Calculated properties

Within r2SCAN+U, orthorhombic Ba8Sr2Mg2Ga2OsTa2W3O30 [Immm, no. 71] is found to have a static dielectric constant of 31.6.
rhombohedral KLaSe2 [R-3m, no. 166] was studied in r2SCAN+rVV10, where its shear modulus equals 23 GPa and its Young's modulus equals 56 GPa.
Within r²SCAN, a (1 3 0) slab of orthorhombic NaZnSnBi [P212121, no. 19] is found to have a surface energy of 0.44 J/m².
orthorhombic Ti2TaN3 [Immm, no. 71] was studied in r²SCAN, where its density equals 8.92 g/cm³, its energy above competing phases equals 88 meV/atom, its cohesive energy equals 6.92 eV/atom and its states at Fermi level equals 0.43 per eV per atom.
Within r²SCAN, trigonal ScIn3S6 [P-31c, no. 163] is found to have a net magnetic moment of 0.00 μB per atom.
Within r²SCAN, monoclinic BeAs2 [C2/c, no. 15] is found to have a bulk modulus of 77 GPa.
LuIrGe [Pnma] was studied in r²SCAN, where its volume equals 17.8 Å³ per atom. Experiment gives LuIrGe (Pnma) a volume of 17.65 Å³/atom (diffraction).
orthorhombic Pd6Ga2O9 [F222, no. 22] (gap: own, wavelength: 193, period: 100, width: 30, height: 150) was studied in r2SCAN with the gap of VASP's r2SCAN, with independent particles, where its film's refractive index n at 193 nm equals 1.70 and its film's extinction coefficient k at 193 nm equals 1.59.
The (210) surface of Ba2Zn2BrF7 [P21/m] was studied in r²SCAN, where its surface energy equals 0.44 J/m².
orthorhombic BeB2CN4 [Pmn21, no. 31] was studied in HSE, where its formation energy equals -0.86 eV per atom.
Within GGA-PBEsol, a (3 1 1) slab of cubic W2MoTc [Fm-3m, no. 225] is found to have a surface energy of 3.55 J/m².
Within HSE, WRuGe [F-43m] is found to have a calculated band gap of 0.36 eV.
Within a learned potential, on a structure that the potential relaxed and DFT didn't, Li2Ba2BiTe3 [P-4m2] is found to have a volume by a learned potential, on a structure that it relaxed and DFT didn't of 30.85 Å³ per atom, a formation energy by a learned potential, on a structure that it relaxed and DFT didn't of -1.379 eV per atom and an energy above rivals by a learned potential, on a structure that it relaxed and DFT didn't of 122 meV per atom.
Within r2SCAN+U, a (1 0 0) slab of double perovskite NiMnIn2O6 is found to have a surface energy of 1.58 J/m².
triclinic Mg4HfN4 [P-1, no. 2] was studied in r²SCAN, where its bulk modulus equals 118 GPa.
Tl2Ca2O5 [C2/m] was studied in r²SCAN, where its formation energy equals -1.88 eV per atom.